DFT results

Crystal & Space group & System & Method & Remark & Result & lab value \\
\hline
HfSi3O8 & #10 & fixed GeSi3O8 cell & DFT (PBE) & - & average electron effective mass 0.82 mₑ & - \\
HfSiCSn & #156 & fixed GeSiCSn cell & DFT (PBE) & - & density of electronic states g(E) within roughly 0.4 eV on either side of the Fermi level 0.460 states/eV per atom & - \\
CaAgP & P-62m & +1% uniaxial strain along [0001] & AM05 & - & computed band gap 0.0 eV & - \\
TaSSe & P63mc & - & RPBE & doubtful & density of electronic states g(E) within roughly 0.4 eV on either side of the Fermi level 0.626 states/eV per atom & - \\
Au2PdSn & Fm-3m & - & DFT-LDA & - & formation energy -0.2 eV per atom & - \\
HfWO5 & Pmn21 & -0.5% uniaxial strain along [001] & PET-OMAD-S (machine-learned potential) & - & volume 14 Å³/atom & - \\
ordered NaTa0.5Nb0.5O3 & #25 & - & SevenNet-l3i5 (machine-learned potential) & - & volume 13 Å³/atom & - \\
Cu2SnO4 & I-42m & - & r2SCAN+rVV10 & - & density of electronic states g(E) within roughly 0.2 eV on either side of the Fermi level 0.321 states/eV per atom & - \\
cubic K2TeCl6 & - & at 2 GPa & DFT (r2SCAN) & - & volume 27 Å³/atom & K2TeCl6 (Fm-3m) at ambient pressure: volume 28.96 Å³/atom (diffraction) \\
WHf3Te8 & #44 & - & rev-vdW-DF2 & - & formation energy -0.5 eV per atom & - \\
ordered Zn0.5Cd0.5Te & #122 & - & DFT (PBEsol) & - & ρ_calc 5.803 g/cm³; mean nearest-neighbour (NN) spacing 2.679 angstrom; lattice parameter a 6.300 angstrom; cell length c 12.49 angstrom; min. NN distance for Cd 2.809 angstrom & - \\
MoAs & I41md & - & DFT (PBEsol) & - & density of electronic states g(E) within roughly 0.2 eV on either side of the Fermi level 0.704 states/eV per atom; mean carrier speed at the Fermi energy 3.466 10⁵ m/s & - \\